We ran PBEsol on tetragonal Fe7Co4Ni3 [P4/mmm, tetragonal] (-0.75% uniaxial strain along [001]) and found that its mean ε_trans is 0.321 %. We ran r²SCAN on monoclinic Ba3Ti4Mn2O15 [C2/m, monoclinic] and found that its magnetic moment is 0.00 μB/atom. When monoclinic MgZn2S3 [Cc, monoclinic] is calculated with HSE06@PBE, the theoretical min. direct gap is 3.875 eV. In the lab, HfSiO4 (I41/amd) shows a volume of 10.73 Å³/atom (diffraction). We ran PBE on HfSiO4 [P2] and found that its V/N is 15.7 Å3/atom. When MoRh [R-3m] is calculated with PET-OMat-S (machine-learned potential), the V/N is 14.8 Å3/atom. We ran PBE+SOC on monoclinic ordered InSb0.2As0.8 [Cm, monoclinic] (remark: doubtful: so small a gap may close between the k-points) and found that its theoretical band gap is 0.04 eV. When Na2Cu4S3 [C2/m] (+2.4% biaxial strain in the (010) plane, other dimensions held) is calculated with r²SCAN (remark: doubtful: the gap is so narrow that the bands may be crossed or inverted), the theoretical band gap is 0.04 eV. We ran PBE+D3(BJ) on monoclinic NbReS2Te2 [Pm, monoclinic] and found that its density is 7.873 g/cm^3, its mean distance to the closest neighbouring atom is 2.524 Å, its a is 5.964 Å, its unit cell dimension b is 3.211 Å, its lattice constant c is 13.23 Å and its ∠(a, c) of the conventional cell is 94.76 deg. We ran optB88-vdW on Heusler MnNi2Ge and found that its magnetic moment is 0.93 μB/atom. We ran r2SCAN+D3(BJ) on Cu2ZnSnO4 [P4mm] (at 1 GPa) and found that its ΔV/V_0 is -2.902 %. When a sheet of HfZrSe4 (+2.4% biaxial strain in its plane) is calculated with PBE, the total energy per atom referenced to zero strain is 10.78 meV/atom and the average in-plane stress σ_2D (+ tensile, − compressive) is 1.732 N/m. When cubic ordered SrHf0.5Ti0.5O3 [Fm-3m, cubic] (+2.4% biaxial strain in the (111) plane) is calculated with MACE-MPA-0 (machine-learned potential), the V/N is 13.6 Å3/atom. We ran SevenNet-l3i5 (machine-learned potential) on trigonal ordered CuIn0.5Al0.5O2 [P-3m1, trigonal] (remark: without LO-TO splitting) and found that its highest-frequency Γ mode without LO–TO splitting is 741 cm⁻¹. We ran PET-OMat-S (machine-learned potential) on FeCo2NiB2 [Fmm2] (-1% biaxial strain in the (100) plane) and found that its total energy per atom referenced to zero strain is 2.204 meV/atom and its average of the two in-plane principal stresses (tension taken as positive) is -4.037 GPa. We ran MACE-MPA-0 (machine-learned potential) on MnFe2Pd4Ni5 [Pmm2] (-1.2% biaxial strain in the (100) plane) and found that its total energy per atom referenced to zero strain is 2.847 meV/atom and its average of the two in-plane principal stresses (tension taken as positive) is -2.994 GPa. When orthorhombic MnFeCoNi5 [Pmm2, orthorhombic] is calculated with WC, the magnetic moment is 1.31 μB/atom.